Simulation summary

IrAlO4 [I41md], at 5 GPa by r²SCAN => R(589 nm) 27.11 %, refractive index at 589 nm 2.272, extinction coefficient at 589 nm 1.328, refractive index at 193 nm 2.341, extinction coefficient at 193 nm 0.892
BaNiSe2O8 [R-3, no. 148] by LAK => ΔEf -1.5 eV atom⁻¹
Nb3Pt5 [P4/mmm, no. 123] by PBEsol => bulk elastic modulus 255 GPa
HgCd6S7 [R3m, no. 160] by PET-OMat-S (machine-learned potential) => lowest optical-branch frequency at the BZ center (negative for an imaginary mode) 20.73 cm⁻¹
UCu2P2 [P-3m1] by HISS => net magnetic moment μ 0.4 μB/atom
hydrogen bromide phase III [Cmc2_1, no. 36], biaxially strained by +1.2% in the (001) plane by LDA => computed minimum direct energy gap 4.273 eV
BaYCu2Ga2 [P-3m1, no. 164] by PBEsol => ΔEf -0.4 eV atom⁻¹
Mn3Co4Ga [P4/mmm] by PBEsol => volume 11 A^3/atom
La2Cu2Cd [Immm] by PBEsol => ΔEf -0.2 eV atom⁻¹
B2 AgSc [Pm-3m, no. 221] by AM05 => computed electronic band gap 0.0 eV
W2Sn3Se10 [C2/m, no. 12] by r²SCAN+rVV10 => ΔEf -0.3 eV atom⁻¹
BaSnO3 (barium stannate) [R-3m, no. 166] by rigid-ion Morse (force field) => GH 44.13 GPa, E_VRH 115.1 GPa, elastic stiffness constant C11 159.7 GPa, elastic stiffness constant C12 58.65 GPa, elastic stiffness constant C13 54.64 GPa, elastic stiffness constant C33 236.4 GPa; vs experimental value: BaSnO3 (Pm-3m): Young's modulus = 244 GPa (powder, ultrasonic pulse-echo); BaSnO3 (cubic, Pm-3m): shear modulus = 99.9 GPa (ceramic, 298 K, about 95% dense)
Pb3CdS4 [I4/mmm, no. 139] by MS0 (remark: doubtful: it includes the strain energy of another functional's geometry) => ΔEf -0.5 eV atom⁻¹
AgNa2Cl3 [P-3m1] by PBEsol => ρ_calc 3.376 g cm⁻³, average nearest-neighbor distance ⟨dNN⟩ 2.763 Å, unit-cell parameter a 3.957 Å, c lattice constant 9.437 Å, average distance from the Ag site to its 6 nearest neighbors 2.731 Å
C6H8N2O2S [P2_1/c, no. 14] by HSE06+D3(BJ) (remark: doubtful) => hole conductivity effective mass (directional harmonic mean) 4.300 m0
Sc2In3YN6 [P3m1, no. 156] by HSE03 => computed minimum direct energy gap 2.395 eV, hole conductivity effective mass (directional harmonic mean) 0.442 m0
cadmium metagermanate perovskite by r²SCAN => volume 10 A^3/atom; vs experimental value: CdGeO3 (C2/c): volume = 12.98 Å³/atom (diffraction)
UGe3 [Pm-3m] by r²SCAN-L => electronic DOS in a window of about ±0.2 eV centered on the Fermi energy 0.947 states/eV per atom, mean Fermi speed 3.263 10⁵ m/s
RbKSc2As2O [I4mm] by PBEsol => ΔEf -1.5 eV atom⁻¹
Cu4In2Al2S6TeSe [P1, no. 1], at a pressure of 2 GPa by r²SCAN0 => computed electronic band gap 2.9 eV
α′-CoFe, biaxially strained by +3% in the (110) plane by PBEsol => ρ_calc 8.378 g cm⁻³, average nearest-neighbor distance ⟨dNN⟩ 2.413 Å, d_min(Co–first shell) 2.413 Å, first-shell Co bond distance (max.) 2.497 Å, out-of-plane strain normal to (110) -2.215 %; vs experimental value: unstrained CoFe (wairauite, Pm-3m): density = 8.23 g/cm³ (calculated from X-ray cell)
HgCN2 (mercury(II) cyanamide) [P2_1/c, no. 14], biaxially strained by -1% in the (001) plane by r²SCAN+rVV10 => median energy of optical excitations 6.577 eV
Ir2Ga2Sn [P-3m1, no. 164] by HSE12 => computed electronic band gap 0.0 eV
MnCo [R-3m, no. 166] by r²SCAN+SOC (remark: not the ground state; doubtful: it includes the strain energy of another functional's geometry) => energy relative to the CsCl-type phase 608.5 meV atom⁻¹
Mg2Hg2S3Se [Cmm2, no. 35] by GAM (remark: without LO-TO splitting) => top zone-centre optical mode 310 cm⁻¹
TiMo4In [F-43m, no. 216], at the lattice parameters of TiFe4In by PET-OMat-S (machine-learned potential) => GH 121.4 GPa, E_VRH 335.1 GPa, elastic stiffness constant C11 609.2 GPa, elastic stiffness constant C12 396.7 GPa, elastic stiffness constant C44 132.7 GPa, ν_VRH 0.381
WNiGa [Cmmm, no. 65] by SG4 (remark: doubtful: the average over energy may be far from the value at the Fermi level itself, and can even change the other way) => electronic DOS in a window of about ±0.2 eV centered on the Fermi energy 0.611 states/eV per atom
PtPdSi2 [Fm-3m, no. 225] by HSE12 => electronic DOS in a window of about ±0.2 eV centered on the Fermi energy 0.226 states/eV per atom, mean Fermi speed 12.26 10⁵ m/s
Sr2BaBN3 [P4/mmm, no. 123] by PBEsol => computed electronic band gap 0.0 eV
MgNbRuAl [F-43m, no. 216] by r²SCAN => ΔEf -0.4 eV atom⁻¹
BaIn2SnO6 [R-3, no. 148], at the lattice parameters of SrIn2SnO6 by LDA => computed minimum direct energy gap 2.606 eV
VCu [P4/mmm, no. 123] by WC => ΔEf 0.1 eV atom⁻¹